First-principles data

Calculations on SnGa₂Al₃La₃O₁₄ in P321 with DFT (r2SCAN) yield a conduction-band effective mass of 0.49 m_e.
With hybrid DFT (HSE06), we obtain for the (0001) surface plane of Nb₃Ta₄ in R3̄m (d_slab = 6.6 Å) (remark: doubtful: it includes the strain energy of another functional's geometry) a surface formation energy of 2.90 J/m^2.
Calculations on platinum-site gold in L12 SnPt₃ (16.7% Au-doped) with hybrid DFT (HSE06) yield an electronic density of states near the Fermi level (within about 0.4 eV) of 0.319 states/eV per atom.
With HSEsol, we obtain for boron-site selenium in In₂Hf₄BN in P3̄m1 (1 out of 4) an electronic density of states near the Fermi level (within about 0.4 eV) of 0.285 states/eV per atom.
Calculations on a thin film exposing the (101̄0) face of NiCoGe (≈11-Å-thick layer, indices in the ordered crystal's lattice basis) with DFT-LDA yield an E_vac − E_F of 5.18 eV.
With DFT (PBEsol), we obtain for a (100) film of HfPd2Cu (about 8 Å thick ({110} on the underlying tetragonal axes), with Au for the outermost Cu) an electronic density of states near the Fermi level (within about 0.2 eV) of 0.767 states/eV per atom.
With DFT (r2SCAN), we obtain for Ag9Ga2Sn16 in Cm (far pair) an electronic density of states near the Fermi level (within about 0.4 eV) of 0.379 states/eV per atom.
Calculations on palladium-site lithium (site 3 of 7) in Cu₃Pd₁₃ in Amm2 (1 out of 26) with DFT (PBEsol) yield an electronic density of states near the Fermi level (within about 0.4 eV) of 1.311 states/eV per atom.
With DFT (PBEsol), we obtain for CsClF₂ in C2/m a Hill shear modulus of 3.01 GPa, a Young's modulus (Voigt–Reuss–Hill average) of 8.25 GPa, a Poisson's ratio (Voigt–Reuss–Hill average) of 0.369, a longitudinal acoustic velocity (polycrystalline average) of 2.187 km s⁻¹ and a transverse elastic wave velocity in the polycrystal of 0.995 km s⁻¹.
With hybrid DFT (HSE06), we obtain for CdInGaGeN4 in I-4 a cell volume per atom of 13.2 Å3/atom.
Calculations on Cd substituting for Ag in AgCuZnGeTe4 in I-4 (20% Cd) with DFT (PBEsol) yield an electronic density of states near the Fermi level (within about 0.4 eV) of 0.204 states/eV per atom.
Calculations on a neutral missing carbon atom (site 2 of 6) in Ti₂NbTa₃C₆ in P3m1 (48-atom supercell) with DFT (r2SCAN) yield an average displacement of first-nearest-neighbor atoms away from the defect site of 0.081 Å and a maximum host-atom displacement of 0.088 Å.
With DFT (r2SCAN), we obtain for the (0 1 0) surface plane of VZrHfN₃ in Imm2 (d_slab = 8.9 Å) an E_vac − E_F of 2.11 eV.
Calculations on B2 RhY with PBEsol+DMFT yield a largest persistent d-electron local moment in the paramagnet of 0.061 μ_B, a largest instantaneous d-shell moment m_inst of 1.175 μ_B and a quasiparticle mass enhancement factor m*/m_b of 1.084.
With DFT (PBEsol), we obtain for the (112̄0) surface plane of CuPt-ordered In₂PAs (d_slab = 8.5 Å) an electron affinity (EA) of 4.01 eV.
With hybrid DFT (HSE06), we obtain for palladium-site gold (9-fold site) in Ga₂Pd₅Ba in Immm (1 out of 20) an electronic density of states near the Fermi level (within about 0.4 eV) of 0.274 states/eV per atom.
Calculations on a freestanding sheet of SnZrSe₄ in P2/m (2-layer stack) with vdW-DF-cx yield an E_vac − E_F of 6.07 eV.
With DFT (PBEsol), we obtain for the (1 0 0) surface plane of CuNiYSi₂ in I4̄m2 (d_slab = 7.9 Å) a surface formation energy of 1.96 J/m^2.
Calculations on arsenic-site silicon in AsP₃ in R3m (1 out of 16) with DFT-LDA yield an electronic density of states near the Fermi level (within about 0.4 eV) of 0.173 states/eV per atom.
Calculations on the (0 0 1) surface plane of W₂Ti in I4/mmm (d_slab = 19.0 Å) with DFT (PBEsol) yield an E_vac − E_F of 4.19 eV.
Calculations on a neutral missing tantalum atom (site 2 of 5) in VTa₅CN₅ in P3m1 (48-atom supercell) with r2SCAN+rVV10 yield an electronic density of states near the Fermi level (within about 0.4 eV) of 0.268 states/eV per atom.
With DFT (PBEsol), we obtain for iridium-site antimony in CoSb2-type IrN₂ (1 out of 16) a substitution energy E_sub of 1.88 eV.
With r2SCAN+rVV10, we obtain for copper-site cobalt in Ta₂CuO₆ in Imm2 (1 out of 4) a total spin moment per cell of 6 μ_B and a largest on-site spin moment of 2.618 μ_B.
With DFT (PBEsol), we obtain for the (110) surface of Ba3Mg2 in P4/mmm (9.1 Å film) an E_vac − E_F of 2.55 eV.
Calculations on Ge₂Sb₃O₁₀ in C2/m with SevenNet-l3i5 (machine-learned potential) yield a θ_D from elastic constants of 429.3 K.
With HSEsol, we obtain for Ga₃Cd₂ZnV in C2/m (remark: doubtful: the cell and its end members may not have kept one structure) an alloy formation enthalpy from the R3̄m parent compounds VZn₃Ga₃ and VCd₃Ga₃ of 10.29 meV atom⁻¹.
Calculations on the (101̄0) surface plane of ZnSc₆Te₂ in P6̄2m (d_slab = 20.0 Å) with DFT (PBEsol) yield a computed bandgap of 0.00 eV.
When Cu2ThP2 (P-3m1) is measured, the volume is 18.18 Å³/atom (diffraction). Calculations on Cu₂ThP₂ in P3̄m1 with DFT (r2SCAN) yield a cell volume per atom of 18.1 Å3/atom.
With r2SCAN+rVV10, we obtain for the (100) surface of Sr4PbSe5 in I4/m (4.9 Å film) an ionisation energy of 4.29 eV.
With DFT-LDA, we obtain for the (1 1 0) surface plane of GaCoTi₂ in P4/mmm (d_slab = 5.9 Å) an electronic density of states near the Fermi level (within about 0.2 eV) of 0.867 states/eV per atom.
Calculations on germanium-site phosphorus (site 1 of 5) in SnSi₆C₂Ge₅ in P1 (1 out of 10) with rev-vdW-DF2 yield an electronic density of states near the Fermi level (within about 0.4 eV) of 0.147 states/eV per atom.
With r2SCAN+SOC, we obtain for zinc-site lithium (next to 2 Sc, 2 Y and 10 Zn) in Zn₆ScY in P4/mmm (1 out of 24) an electronic density of states near the Fermi level (within about 0.4 eV) of 0.271 states/eV per atom.